trigonal zinc aluminum tin oxide ZnAl2SnO6 in P-3m1 ((0001) in-plane biaxial strain of +1%) was studied in PBE+D3(BJ), where its atomic volume equals 11.3 Å³/atom.
rhombohedral InGaPSb in R3m ((0001) in-plane biaxial strain of +1.5%) was studied in GGA-PBEsol, where its energy relative to the unstrained structure equals 4.546 meV/atom and its mean in-plane stress σ_∥ (positive = tensile) equals 1.829 GPa.
PtTe2 in P-3m1 (+3% uniaxial strain along [0001], other dimensions held) was studied in r2SCAN+rVV10, where its density of states N(E) averaged over approximately E_F ± 0.2 eV equals 0.388 states/eV per atom, its Fermi-surface average of v_F equals 5.218 10⁵ m/s, its energy relative to the unstrained structure equals 2.339 meV/atom and its uniaxial stress σ (positive in tension) equals 1.001 GPa.
rhombohedral strontium calcium oxide SrCaO2 in R-3m (under uniaxial strain of -2.4% in the [0001] direction) was studied in GGA-PBE, where its calculated electronic band gap equals 3.35 eV.
Within PET-OMAD-S+D3(BJ) (machine-learned potential), trigonal yttrium gallium aluminum nitride YGaAlN3 in P3m1 is found to have an atomic volume of 12.9 Å³/atom.
calcite LuBO3 (in the InBO3 lattice) was studied in GGA-PBE (remark: without LO-TO splitting), where its highest optical phonon frequency at Γ equals 1258 1/cm.
Within SevenNet-l3i5 (machine-learned potential), SbBN2 in C2/m (remark: doubtful: it includes the strain energy of another functional's geometry) is found to have a formation energy per atom of -0.15 eV per atom.
Within PET-OMat-S (machine-learned potential), rhombohedral GeS in R3m is found to have an atomic volume of 21.1 Å³/atom. Measurements on GeS (Pnma) find a volume of 20.48 Å³/atom (diffraction).
W3MoO12 in Pmm2 (+1.5% biaxial strain in the (100) plane, other dimensions held) was studied in MACE-MPA-0 (machine-learned potential), where its energy relative to the unstrained structure equals 6.217 meV/atom and its mean in-plane stress σ_∥ (positive = tensile) equals 4.375 GPa.
Within PET-OMAD-S+D3(BJ) (machine-learned potential), orthorhombic tin selenide SnSe2 in Ibam (under uniaxial strain of +0.5% in the [100] direction) is found to have an atomic volume of 28.3 Å³/atom. In the lab, unstrained SnSe2 (P-3m1) shows a volume of 25.64 Å³/atom (diffraction).
Within GGA-PBEsol, monoclinic tantalum niobium nitride TaNb3N4 in C2 is found to have a mean distance d_avg of the 6 nearest atoms from the N site of 2.219 angstrom.
Within DFT-LDA, hexagonal Ta2Nb2ZrMoN6 in P-6 is found to have an atomic volume of 11.2 Å³/atom.
rhombohedral intermetallic CoAl4 in R-3m was studied in SevenNet-0 (machine-learned potential), where its bulk modulus equals 100 GPa.
monoclinic Ga3AlSbAs3 in Pm was studied in DFT-LDA, where its calculated electronic band gap equals 0.21 eV.
Within GGA-PBEsol, tetragonal zirconium oxide ZrO2 in P42/mnm (in the TiO2 lattice) is found to have a calculated lowest direct bandgap of 4.043 eV. Measurements on unstrained ZrO2 (monoclinic, P21/c) find a smallest direct gap of 5.3 eV (electron energy loss spectroscopy).
tetragonal lead zinc oxide PbZnO2 in P4/nmm ((001) in-plane biaxial strain of +3%) was studied in GGA-PBEsol, where its lattice parameter a equals 4.100 angstrom, its lattice parameter c equals 8.649 angstrom, its calculated density equals 6.959 g/cm³, its average nearest-neighbor distance equals 2.201 angstrom, its distance from lead to the closest atom in its first coordination shell equals 2.345 angstrom and its largest Pb–ligand distance in the first coordination shell equals 2.345 angstrom.